Calculated properties

Compound & Space group & Case & Method & Volume per atom [A^3/atom] & expt. \\
\hline
rhombohedral cadmium metagermanate & R$\bar{3}$c, No. 167 & at 20 GPa & PBEsol+D3 & 9.5 & CdGeO3 (C2/c) at ambient pressure: volume 13.41 Å³/atom (diffraction) \\
Y₄N₂STeSe & P1, #1 & - & SevenNet-l3i5+D3(BJ) (machine-learned potential) & 21.9 & - \\
Pd5CuCd4 & P4/mmm & +3% uniaxial strain along [110] & r2SCAN & 16.4 & - \\
cubic ScNi & Pm$\bar{3}$m, No. 221 & - & PET-OMat-S (machine-learned potential) & 15.8 & volume 15.94 Å³/atom (diffraction) \\
orthorhombic HgBe$_{2}$SSe$_{2}$ & Cmc2$_{1}$, No. 36 & - & r2SCAN & 19.5 & - \\
tetragonal ZnLiAgGeTe$_{4}$ & I$\bar{4}$, No. 82 & - & PET-OMAD-S (machine-learned potential) & 29.2 & - \\
Ti3In & P4/mmm & - & r2SCAN & 18.1 & - \\
rhombohedral GaRhRuMn & R3m, No. 160 & at 12 GPa & HSE06 & 12.9 & - \\
trigonal TiWSiC$_{3}$ & P3m1, No. 156 & - & PBEsol & 11.9 & - \\
cubic TiRh$_{2}$Ge & Fm$\bar{3}$m, No. 225 & - & SevenNet-0 (machine-learned potential) & 14.7 & - \\
ZrSHCl & R3m & - & r2SCAN+D3(BJ) & 16.9 & - \\
tetragonal In$_{3}$CuSr & I4mm, No. 107 & - & SevenNet-0 (machine-learned potential) & 25.6 & - \\
cubic Ru$_{2}$Np & Fd$\bar{3}$m, No. 227 & - & PET-OMat-S (machine-learned potential) & 17.3 & volume 17.20 Å³/atom (diffraction) \\
Mg2V2O7 & C2/m & - & HSE06 & 12.0 & Mg2V2O7 (P-1): volume 12.13 Å³/atom (diffraction) \\
trigonal PdRbCsC$_{2}$ & P3m1, No. 156 & - & r2SCAN & 28.1 & - \\
fct PtCo & - & -1.5% biaxial strain in the (001) plane & PET-OMat-S (machine-learned potential) & 13.2 & unstrained PtCo (P4/mmm): volume 13.34 Å³/atom (diffraction) \\